Calculated properties

Hf2SSe3 [C2/m]; HSE06+D3(BJ); computed band gap: 1.2 eV [expt.: Hf2SSe3 (alloy, P-3m1): band gap 1.35 eV (300 K, optical absorption edge)]
MgZnO2 [P-3m1], at 10 GPa; DFT (LDA); computed band gap: 2.2 eV [expt.: Mg0.5Zn0.5O (alloy): band gap 4.5 eV (film)]
In2Ga2S3Se [P3m1], at 4.5 GPa; r2SCAN+D3(BJ) (remark: without LO-TO splitting); highest zone-center phonon frequency: 355 cm⁻¹
CuHg2AlS4 [I-4]; DFT-HSE06; formation energy: -0.6 eV per atom
ZrGa2In [P4/mmm]; DFT-PBEsol; volume: 18 Å³ per atom
CoPt3 [C2/m], +1.2% biaxial strain in the (001) plane; HSE12s; density of states within about 0.2 eV of the Fermi level: 0.432 states/eV per atom; spin polarisation near the Fermi level: -37.69 %; largest spin moment on one atom: 2.633 μB; energy relative to the unstrained cell: 4.134 meV/atom; mean in-plane stress, positive in tension: 3.734 GPa [expt.: unstrained CoPt3 (L1_2 ordered, Pm-3m): ordered moment 1.64 μB (for Co, bulk, chemically ordered, polarized neutron scattering)]
Cu3SbS4 [P-43m]; DFT (LDA); computed band gap: 0.0 eV [expt.: Cu3SbS4 (famatinite, I-42m): band gap 0.74 eV (298 K)]
TiNb3Ru [R3m]; DFT (LDA); density of states within about 0.4 eV of the Fermi level: 0.867 states/eV per atom; energy of mixing from Ti4Ru and Nb4Ru in the R-3m structure: 19.98 meV/atom